DFT results

Task: estimate the AFQMC on cohesion (with the RPA's size correction) result for CdZnTeS (R3m).
Answer: AFQMC atomization energy per atom 2.68 eV per atom and ratio of the correlation contribution to the total cohesive energy 42 %

Q: What does r2SCAN+rVV10 give for In₂Te₈Zn₅ (I4̄m2)?
A: The density ρ is 5.70 g/cm³, the ΔE vs. competing phases is 10 meV per atom and the cohesive energy (E_coh) is 2.72 eV per atom.

Q: What does r2SCAN give for B₄Co₄Sr (P4₂/n)?
A: The formation energy is -0.25 eV per atom.

Q: What does r2SCAN give for Cr3MnAl2 (P4mm)?
A: The density ρ is 5.37 g/cm³, the ΔE vs. competing phases is 49 meV per atom, the cohesive energy (E_coh) is 3.63 eV per atom and the D(E_F) is 0.44 per eV per atom.

Q: What does PBEsol+DMFT at 600 K with a fixed double counting give for BW₂ (I4/mcm)?
A: The share of the density of states projected onto magnetic ions at the poorer gap edge in dynamical mean-field theory (0 if there is no gap or a wide band sets it) is 0.00 %.

Q: What does HSE06 give for Mg₈N₆Zn (P6₃/mcm)?
A: The calculated energy band gap is 2.18 eV.

Task: estimate the derived from r2SCAN and from the RPA on the volume (on r2SCAN's orbitals) result for AgI₄K₅ (I4/m).
Answer: relative shrinkage in the random-phase approximation (RPA) 3.1 %

Q: What does r2SCAN give for Na3InF6 (P21/c)?
A: The density ρ is 3.72 g/cm³, the ΔE vs. competing phases is -25 meV per atom and the cohesive energy (E_coh) is 4.04 eV per atom.

Q: What does linear response in r2SCAN give for HfTiN2 (R-3m)?
A: The electron-phonon mass enhancement parameter λ at the r2SCAN level is 0.79.

Q: What does r2SCAN give for Ni4CuGa3 (P4/mmm)?
A: The density ρ is 9.05 g/cm³, the ΔE vs. competing phases is 28 meV per atom, the cohesive energy (E_coh) is 4.18 eV per atom and the D(E_F) is 0.57 per eV per atom.

Task: estimate the r2SCAN result for F₂Mg₃O₄Si (Pnma).
Answer: V/N 10.5 Å³ per atom
Measurements on it find a volume of 10.38 Å³/atom (296 K, diffraction).

Q: What does AFQMC on cohesion (against r2SCAN) give for AsK₃O₄ (I4̄2m)?
A: The AFQMC correction to E_coh is 0.04 eV per atom.

Task: estimate the r2SCAN result for the (0001) facet of IrMn₃ (P6₃/mmc).
Answer: surface energy 1.76 J m⁻²

Q: What does r2SCAN+rVV10 give for alpha-CN₂Sr?
A: The K_0 is 58 GPa.

Q: What does r2SCAN+rVV10 give for Zn3MnS4 (I-42m)?
A: The net magnetization is 0.00 μB/atom.

Task: estimate the r2SCAN result for the (100) facet of MoRu₂ (C2/m).
Answer: surface energy 3.05 J m⁻²

Q: What does r2SCAN give for the (101̄) facet of O₆Sc₅ (C2/m)?
A: The surface energy is 1.12 J m⁻².

Task: estimate the r2SCAN result for the (10-11) surface of KIrSe2 (P-3m1).
Answer: surface energy 0.60 J m⁻²

Task: estimate the r2SCAN result for BiCu₃O₆ (Cmmm).
Answer: modulus of rigidity 61 GPa and Young's modulus E 163 GPa

Q: What does PBEsol give for Mn2RhPb (I-4m2)?
A: The V/N is 15.4 Å³ per atom.

Task: estimate the HSE06 result for In₄PSb₃ (P4̄3m).
Answer: calculated energy band gap 0.38 eV

Q: What does r2SCAN give for the (10-11) surface of Ba3ErMn2O9 (P63/mmc)?
A: The surface energy is 1.09 J m⁻².

Q: What does r2SCAN give for Al₂CaO₄ (P2₁/m)?
A: The V/N is 10.8 Å³ per atom.
Measurements on Al2CaO4 (P21/c) find a volume of 12.73 Å³/atom (diffraction).

Task: estimate the the Wannier-Mott model (on r2SCAN's masses and permittivity) result for Cl₂GeIRb (Cm) (remark: by the Wannier-Mott model).
Answer: calculated exciton binding energy included in the optical gap 0.06 eV